DFT results

In experiments on unstrained KBe2BO3F2 (R32), the optical gap is 9.7 eV (7 K, lowest). Within HSE06@PBE, KBe2BO3F2 (space group R32, No. 155) (+0.8% uniaxial strain along [11-20]) is found to have a computed E_gap of 8.03 eV.
In experiments on unstrained AgBr (Fm-3m), the highest zone-centre phonon is 85 cm⁻¹ (25 K, far-infrared reflection). Within PBE, silver monobromide (space group F-43m, No. 216) (+0.5% biaxial strain in the (001) plane) (remark: without LO-TO splitting) is found to have a highest optical phonon frequency at Γ of 97 cm^-1.
ScPb2NbO6 (space group Amm2) (-1.5% biaxial strain in the (001) plane) was studied in r2SCAN, where its distance from oxygen to the furthest atom in its first coordination sphere equals 2.401 Å and its out-of-plane strain normal to (001) equals 1.196 %.
Measurements on TiO2 (P42/mnm) find a formation enthalpy of -218 kcal/mol, or -3.151 eV/atom (rutile, 298 K). rutile titanium(IV) oxide was studied in PBE, where its heat of formation equals -3.01 eV atom⁻¹.
MoNb (space group P4/mmm, No. 123) was studied in r2SCAN+rVV10, where its heat of formation equals 0.20 eV atom⁻¹.
Eu4Ta2O9 (space group P-3m1, No. 164) was studied in PBE+U, where its heat of formation equals -3.33 eV atom⁻¹.
Within r2SCAN, Hf4TiC2N3 (space group R3m, No. 160) (-1.5% uniaxial strain along [0001]) is found to have an average transverse strain of 0.325 %.
InAlS3 (space group R32, No. 155) was studied in SevenNet-l3i5 (machine-learned potential), where its bulk modulus B0 equals 84 GPa.
Experiment gives NaBr (cubic, Fm-3m) at ambient pressure a melting point of 755 °C. rock-salt sodium bromide (space group Fm-3m, No. 225) (at 1.5 GPa) was studied in r2SCAN, where its hole conductivity effective mass (directional harmonic mean) equals 0.974 mₑ and its melting point equals 1285 K.
VTi3Si2Ge2 (space group Pm) (-2.4% biaxial strain in the (010) plane) was studied in r2SCAN, where its lattice parameter a equals 4.865 Å, its unit cell dimension b equals 3.731 Å, its c-axis lattice parameter equals 6.390 Å, its mass density equals 5.669 g/cc, its nearest-neighbor distance averaged over all atoms equals 2.468 Å and its d_min(Ge–first shell) equals 2.480 Å.
Within LDA, GeSSe (space group P2_1/m, No. 11) (remark: without LO-TO splitting) is found to have a highest optical phonon frequency at Γ of 351 cm^-1.
In experiments on ScPd3 (Pm-3m), the volume is 15.63 Å³/atom (diffraction). L12 ScPd3 (space group Pm-3m) was studied in SevenNet-0 (machine-learned potential), where its V/N equals 16.2 Å3/atom.
hcp elemental cadmium (space group P6_3/mmc, No. 194) was studied in LDA (remark: without LO-TO splitting), where its highest optical phonon frequency at Γ equals 127 cm^-1.
Within PET-OMat-S (machine-learned potential), zirconium nitride fluoride (space group F-43m, No. 216) (-1% uniaxial strain along [001]) is found to have a V/N of 11.7 Å3/atom.
barium copper sulfide fluoride (space group P4/nmm, No. 129) (on the lattice of BaCuSeF) was studied in PET-MAD-S 1.6 (machine-learned potential) (remark: without LO-TO splitting), where its highest optical phonon frequency at Γ equals 270 cm^-1.
Within GFN1-xTB (tight binding), CoNiSi4 (space group Fd-3m, No. 227) is found to have a V/N of 14.2 Å3/atom.